First-principles data

| Formula | Symmetry | Case | Theory | Result | observed |
|---|---|---|---|---|---|
| Al$_{5}$B$_{2}$P$_{7}$ | Imm2 | biaxially strained by +3% in the (001) plane, cell otherwise fixed | DFT (PBEsol) | mean distance to the closest neighbouring atom 2.217 Å; shortest B–X distance (X in the first shell) 2.026 Å; longest center-to-vertex distance in the B coordination polyhedron 2.172 Å | - |
| CaCoO$_{2}$ | P4/mmm | - | PET-OMat-S (machine-learned potential) | volume 12.3 Å3/atom | - |
| CuAl | P-6m2 | [0001] axis strained uniaxially by -2.25% | DFT (LDA) | DOS within ~0.2 eV of E$_{F}$ 0.232 states/eV per atom; mean magnitude of the group velocity on the Fermi surface 8.481 10⁵ m/s; strain energy 5.106 meV atom⁻¹; uniaxial normal stress (compression negative) -5.667 GPa | - |
| chromium niobate | I-4m2 | - | r2SCAN+rVV10 | computed energy gap 0.41 eV | CrNbO4 (alloy, P42/mnm): band gap 2.39 eV (UV-vis diffuse reflectance) |